With LDA, we obtain for cubic NiPtSi (space group No. 216) an electronic density of states near the Fermi level (within about 0.2 eV) of 0.624 states/eV per atom and a mean Fermi velocity ⟨v_F⟩ of 6.515 10⁵ m/s.
Calculations on ZrSSe (space group C2/m) with PBE+D3(BJ) yield a volume of 23.2 Å3/atom.
Calculations on monoclinic HfPt3S8 (space group No. 12) with PBEsol (remark: doubtful: it includes the strain energy of another functional's geometry) yield a heat of formation of -0.73 eV per atom.
With PET-OMAD-S (machine-learned potential), we obtain for HfZr2N3 (space group P-3m1) a lowest Γ-point phonon frequency excluding acoustic modes (imaginary reported as negative) of 122.7 cm⁻¹.
With PBEsol, we obtain for tetragonal Hf3O8Zr (space group No. 121) (uniaxial strain ε = -3% along [001]) a volume of 10.6 Å3/atom.
With rev-vdW-DF2, we obtain for trigonal Se3Te5Ti4 (space group No. 156) (same cell size and shape as Mo4Se3Te5) a mean nearest-neighbor separation of 2.643 Å and an avg. NN distance at the Ti site (6 neighbors) of 2.678 Å.
Calculations on hexagonal SZn (space group No. 194) with r²SCAN yield a lowest Γ-point phonon frequency excluding acoustic modes (imaginary reported as negative) of 45.92 cm⁻¹.
With PBEsol, we obtain for SnGeSiO6 (space group P2) (remark: doubtful) a directional harmonic mean hole mass ⟨1/m_h*⟩⁻¹ of 2.644 m₀.
Calculations on rhombohedral CSiSnV (space group No. 160) with rev-vdW-DF2 yield a density of 5.589 g/cm3, a mean nearest-neighbor separation of 2.134 Å, a unit-cell parameter a of 3.077 Å, a unit-cell parameter c of 22.80 Å and an avg. NN distance at the V site (7 neighbors) of 2.892 Å.
Calculations on orthorhombic CoFe2 (space group No. 65) (same cell size and shape as CoAl2) with LDA yield a total magnetic moment per atom of 2.30 μB/atom.
With PBE0@PBE, we obtain for SrHfMoO6 (space group F-43m) a calculated minimum direct band gap of 3.779 eV.
Calculations on orthorhombic AuF4Ga (space group No. 65) with HSE06@PBE (remark: doubtful: the step to a band edge, which was taken from another method's bands, may not hold here) yield a calculated minimum direct band gap of 1.766 eV.
With HSE06@PBE, we obtain for a free-standing 2D crystal of AsGaP2 (ε_xx = +1.5%, other strain components zero, x ∥ shortest lattice vector) a calculated minimum direct band gap of 1.170 eV.
Calculations on LiCuCoF6 (space group Cmm2) with PBE+U yield a maximum site-projected spin moment of 3.230 μB.
Calculations on rhombohedral N7Nb6Ta (space group No. 166) with PBE yield an electronic density of states near the Fermi level (within about 0.4 eV) of 0.489 states/eV per atom.
With Stillinger-Weber (force field), we obtain for trigonal Cd2S2SeZn (space group No. 156) a volume of 24.2 Å3/atom.
With AM05, we obtain for rhombohedral F6LiPt (space group No. 148) (uniaxial strain ε = +1% along [0001]) a volume of 11.9 Å3/atom.
With PBEsol, we obtain for monoclinic Ni2PdPtSi4 (space group No. 6) an electronic density of states near the Fermi level (within about 0.2 eV) of 0.323 states/eV per atom.
With MACE-MPA-0 (machine-learned potential), we obtain for cubic AlNi2W (space group No. 225) (remark: without LO-TO splitting) an ω_max(Γ) of 270 cm⁻¹.
Calculations on trigonal Mn2NiO3 (space group No. 164) (uniaxial strain ε = -0.8% along [0001]) with PBEsol (remark: doubtful) yield an electronic density of states near the Fermi level (within about 0.2 eV) of 0.237 states/eV per atom, a near-E_F spin polarization of 48.96 %, a maximum site-projected spin moment of 4.187 μB, a total energy per atom referenced to zero strain of -79.44 meV atom⁻¹ and an axial stress under uniaxial loading (tensile positive) of -4.611 GPa.
Calculations on orthorhombic AgAl8CuNi2Pt4 (space group No. 44) (+3% (001) biaxial strain) with PET-OMat-S (machine-learned potential) yield a volume of 14.4 Å3/atom.
With HSEsol, we obtain for a sheet of GeSSe (remark: doubtful) an ionisation energy of 6.58 eV.
Calculations on monoclinic CrMg4Zn9 (space group No. 12) with PBE yield a maximum site-projected spin moment of 2.440 μB.
Calculations on orthorhombic MnNi (space group No. 38) (pressurized to 15 GPa) with rev-vdW-DF2 yield an electronic density of states near the Fermi level (within about 0.4 eV) of 1.313 states/eV per atom and a maximum site-projected spin moment of 1.561 μB.
Calculations on CrNbN2 (space group P-6m2) with PBE yield a total magnetic moment per atom of 0.15 μB/atom.
With PBE, we obtain for MAX-phase CGaTa2 (uniaxial strain ε = -0.5% along [0001]) a volume of 14.4 Å3/atom.
With PBEsol, we obtain for KCu3O2 (space group R-3m) a directional harmonic mean hole mass ⟨1/m_h*⟩⁻¹ of 3.286 m₀, a Hill-averaged shear modulus G_H of 6.60 GPa, a Hill Young's modulus E_H of 19.10 GPa, a c11 of 97.22 GPa and a c12 of 88.73 GPa.
With r²SCAN, we obtain for orthorhombic Si2TiW (space group No. 25) (-1% (001) biaxial strain) an electronic density of states near the Fermi level (within about 0.2 eV) of 0.376 states/eV per atom, a mean Fermi velocity ⟨v_F⟩ of 6.288 10⁵ m/s, a total energy per atom referenced to zero strain of 3.282 meV atom⁻¹ and a half-trace of the in-plane stress tensor (compression negative) of -3.542 GPa.
With PBE, we obtain for rock-salt CSi (space group No. 225) a volume of 8.4 Å3/atom. In experiments on CSi (24-layer polytype, R3m), the volume is 10.37 Å³/atom (diffraction).
With LDA, we obtain for trigonal AlAsGa2Sb2 (space group No. 156) a directional harmonic mean hole mass ⟨1/m_h*⟩⁻¹ of 0.083 m₀.
With PBEsol, we obtain for tetragonal CuNi2 (space group No. 139) (+2% (001) biaxial strain) a volume of 10.8 Å3/atom.
With PBE, we obtain for tetragonal LaO8TaTi2 (space group No. 119) (remark: without LO-TO splitting) an ω_max(Γ) of 838 cm⁻¹.